We ran PET-OMat-S (machine-learned potential) on PdNiGe2 (Pmn21) and found that its G_VRH is 43.08 GPa and its aggregate Young's modulus Y (VRH) is 115.7 GPa. When Si substituting for Ga (site 2 of 5) in Ga5Al3N8 (P3m1) (1 in 15) is calculated with r²SCAN+D3(BJ)-ATM, the substitutional energy is 0.79 eV. When Sc5Al2N7 (R-3m) is calculated with GGA-PBE, the unit-cell parameter a is 3.116 angstrom and the c-axis length is 53.09 angstrom. We ran PBE+D4 on a neutral Al vacancy defect (Vac_{Al}) (site 1 of 3) in Ga3Al3PSb5 (P3m1, no. 156) (36-atom cell) (remark: doubtful) and found that its net spin magnetisation per cell is 0.274 μ_B and its maximum spin magnetic moment on a single atom is 0.049 μ_B. When SnGe4Si (P3m1) is calculated with GGA-PBE, the unit-cell parameter a is 4.152 angstrom and the c-axis length is 20.27 angstrom. When Cu substituting for Ni in Ni2B (I4/mcm) (1 in 16) is calculated with GGA-PBEsol, the substitutional energy is 0.58 eV. We ran r²SCAN on the (010) face of PtNiSi2 (Pmc2_1, no. 26) (5.9 Å film) and found that its DOS within ~0.2 eV of EF is 0.625 states/eV per atom. We ran DFT-LDA on the (111) face of Cs2SeBr6 (cesium hexabromoselenate(IV)) (Fm-3m, no. 225) (6.2 Å film) (remark: doubtful: it includes the strain energy of another functional's geometry) and found that its surface formation energy is 0.12 J/m². When ZrCo6Si6 (P6/mmm) is calculated with DFT-LDA, the enthalpy of formation is -0.70 eV/atom. We ran PET-OMat-S (machine-learned potential) on fcc metallic lithium and found that its mean atomic volume is 20.1 A^3/atom. As measured, Li (Fm-3m) has a volume of 21.35 Å³/atom (diffraction). We ran GGA-PBEsol on Ti4NbN5 (R-3m, no. 166) and found that its DOS within ~0.4 eV of EF is 0.415 states/eV per atom. We ran GGA-PBE on a film, in (111) orientation, of La3Mg (about 12 Å thick) and found that its DOS within ~0.2 eV of EF is 1.436 states/eV per atom. When the (110) surface of CdHgS2 (Pmn21) (14.6 Å film) is calculated with revTPSS (remark: doubtful: it includes the strain energy of another functional's geometry), the surface formation energy is 0.21 J/m². We ran PET-OMAD-S (machine-learned potential) on the (11-20) face of In2Ga3PAs4 (R3m, no. 160) (8.2 Å film) and found that its surface formation energy is 0.59 J/m². We ran GGA-PBE on a Sn substitutional on Ga (Sn_{Ga}) (site 1 of 5) in Ga5AlP6 (P3m1, no. 156) (20% Sn) (remark: doubtful) and found that its net spin magnetisation per cell is 0.312 μ_B and its maximum spin magnetic moment on a single atom is 0.053 μ_B. When NbW3 (Cmmm, no. 65) is calculated with GGA-PBE (remark: doubtful: it includes the strain energy of another functional's geometry), the enthalpy of formation is -0.03 eV/atom. When Y3In2Ga3N8 (Cm, no. 8) is calculated with GGA-PBEsol, the average electron effective mass is 0.16 m_e. When the (10-11) face of α-molybdenum diboride (P6/mmm, no. 191) (4.1 Å film) is calculated with PET-OMat-S (machine-learned potential), the surface formation energy is 1.40 J/m². When the (11-20) face of Hf2PtNiGe2 (R3m, no. 160) (6.3 Å film) is calculated with GGA-PBEsol, the surface formation energy is 2.24 J/m². When SnSi2 (P-3m1) is calculated with PET-MAD-S 1.6 (machine-learned potential), the mean atomic volume is 24.8 A^3/atom. We ran GGA-PBEsol on the (0001) surface of D019 WIr3 (P63/mmc) (8.8 Å film) and found that its work function Φ is 5.44 eV. When the (100) face of GeSiO4 (Pmn2_1, no. 31) (8.3 Å film) is calculated with GGA-PBEsol, the ionization potential is 6.88 eV. We ran PBE+D3(BJ) on a nanosheet of WMoO4 (Cm, no. 8) (2 layers) and found that its hole effective mass mh* harmonically averaged over directions is 0.480 m_e. When the (100) face of ZrCuSiP (P4/nmm, no. 129) (3.6 Å film) is calculated with DFT-LDA, the work function Φ is 4.74 eV. We ran MEAM (force field) on the (0001) face of D024 TiNi3 (18.5 Å film) and found that its surface formation energy is 2.10 J/m². We ran GGA-PBEsol on the (100) face of IrSbTe (Pca2_1, no. 29) (12.8 Å film) and found that its surface formation energy is 1.19 J/m². We ran GGA-PBEsol on the (100) face of TiTaN (Cmmm, no. 65) (3.5 Å film) (remark: doubtful: it includes the strain energy of another functional's geometry) and found that its surface formation energy is 2.66 J/m². When neutral Li in an interstitial position (Li_{i}) in InGaS3 (R32, no. 155) (30-atom cell, from the pure elements) is calculated with PET-OMat-S+D3(BJ) (machine-learned potential), the E_f is -1.70 eV. We ran rev-vdW-DF2 on the (111) face of Ir2P (diiridium phosphide) (Fm-3m, no. 225) (12.9 Å film) and found that its DOS within ~0.2 eV of EF is 0.402 states/eV per atom. We ran rev-vdW-DF2 on ZrWMo2Se2Te6 (Pm) and found that its mean atomic volume is 25.2 A^3/atom. We ran GGA-PBEsol on the (001) face of rock-salt zirconium monocarbide (Fm-3m, no. 225) (18.7 Å film) and found that its surface formation energy is 1.81 J/m². As measured, ZrC (Fm-3m) has a mean surface energy of 0.9 J/m². When Mg2Zn2S3Se (Amm2, no. 38) is calculated with GGA-PBE, the Mg–neighbour distance averaged over the 4 closest atoms is 2.483 angstrom.